PBE+D3(BJ) predicts that TiReS2Se2 (P-6m2) ((0001)-plane biaxial strain: -2.25%) has a volume of 17.9 Å³ per atom.
PET-OMat-S (machine-learned potential) predicts that Ir5B4 (P63/mmc) has a volume of 11.3 Å³ per atom.
r2SCAN+D3(BJ) predicts that ordered WS1.5Se0.5 (P3m1) has a volume of 18.6 Å³ per atom.
PET-MAD-S 1.6+D3(BJ) (machine-learned potential) gives Sb2SSeI2 (Pmn21) (-1% biaxial strain in the (001) plane) a volume of 30.7 Å³ per atom.
PET-OMat-S (machine-learned potential) predicts that LiRhIn2 (Fm-3m) has a volume of 17.4 Å³ per atom.
MACE-MPA-0 (machine-learned potential) gives NaLiCu2S2 (Immm) a volume of 23.2 Å³ per atom.
DFT (r2SCAN) predicts that dicopper tin trisulfide (Cu2SnS3) (Cc) has a volume of 20.0 Å³ per atom. In the lab, it shows a volume of 20.06 Å³/atom (293 K, diffraction).
PBEsol+U predicts that zirconium silicate (ZrSiO4) (Cmmm) has a volume of 10.3 Å³ per atom. In the lab, ZrSiO4 (I41/amd) shows a volume of 10.94 Å³/atom (diffraction).
DFT (LDA) predicts that zinc-blende Sn0.5Ge0.5 has a volume of 27.2 Å³ per atom.
DFT-PBEsol gives CoAgCuPd (P3m1) (+1.6% biaxial strain in the (0001) plane) a volume of 15.1 Å³ per atom.
DFT-PBEsol gives rock-salt hafnium nitride (Fm-3m) a volume of 11.4 Å³ per atom. Measurements on it find a volume of 11.53 Å³/atom (diffraction).
DFT-PBE gives tantalum pentoxide (Ta2O5) (I4/mmm) (at a pressure of 10 GPa) a volume of 17.6 Å³ per atom. When Ta2O5 (Pmmm) at ambient pressure is measured, the volume is 12.73 Å³/atom (diffraction).